Calculated properties

CaMgBiBr (R-3m); PET-MAD-S 1.6+D3(BJ) (machine-learned potential); ΔHf -1.36 eV per atom
Sn₂PbSi₅ (Cmm2); PET-OMAD-S (machine-learned potential); ΔHf 0.21 eV per atom
Ga₆P₃As₂Sb (P-4m2); TM; ΔHf -0.27 eV per atom
Zn₃SeC₃ (P-6m2); DFT (LDA); ΔHf 0.78 eV per atom
CsCd4Bi3 (P4/mmm); DFT-HSE06; ΔHf -0.20 eV per atom
In₅GaSb₆ (C222); PET-MAD-S 1.6 (machine-learned potential); ΔHf -0.23 eV per atom
Ti₂AlN (R3m); PBEsol+SOC (remark: doubtful: it includes the strain energy of another functional's geometry); ΔHf -1.28 eV per atom
Y₂Pt₂In (Immm); DFT-HSE06; ΔHf -1.20 eV per atom
PdNiGeSi (Pmn2₁); DFT-r2SCAN; ΔHf -0.37 eV per atom
Pd3Nb2O8 (P-1); vdW-DF-cx (remark: doubtful: it includes the strain energy of another functional's geometry); ΔHf -1.71 eV per atom
ReSSe (F-43m); MACE-MPA-0 (machine-learned potential); ΔHf -0.50 eV per atom
In2SbTe (P4/mmm); WC; ΔHf -0.18 eV per atom
HfTiMnNi (P4mm); r2SCAN+rVV10 (remark: doubtful: it includes the strain energy of another functional's geometry); ΔHf -0.28 eV per atom
selenium dioxide (SeO₂) (Aea2); r2SCAN+rVV10; ΔHf -0.61 eV per atom; vs measured: SeO2 (P42/mbc): formation enthalpy = -225.35 kJ/mol (298 K)
TiZrSnS₆ (Cm); rVV10; ΔHf -1.17 eV per atom
PdSn₂ (Pnnm); BEEF-vdW; ΔHf -0.30 eV per atom; vs measured: PdSn2 (I41/acd): formation enthalpy = -150 kJ/mol (at 300 K, by direct drop calorimetry)
ordered Cd₀.₅Zn₀.₅Au (P4/mmm); AM05; ΔHf -0.16 eV per atom
TiV3O6 (R3); DFT (LDA) (remark: doubtful: it includes the strain energy of another functional's geometry); ΔHf -2.77 eV per atom
RuPtCuAl₃ (Amm2); DFT-HSE06; ΔHf -0.64 eV per atom
LiBa₄CuC₂O₁₀ (I-42m); DFT-HSE06; ΔHf -2.17 eV per atom
AuGaS₂ (Cc); DFT-PBEsol; ΔHf -0.42 eV per atom
V₂ZrN (Cmmm); DFT-PBEsol; ΔHf -0.83 eV per atom
Mg₂PtZn (P4/mmm); DFT-r2SCAN; ΔHf -0.52 eV per atom
Ta₃W₂Mo (P4/mmm); DFT-HSE06 (remark: doubtful: it includes the strain energy of another functional's geometry); ΔHf -0.14 eV per atom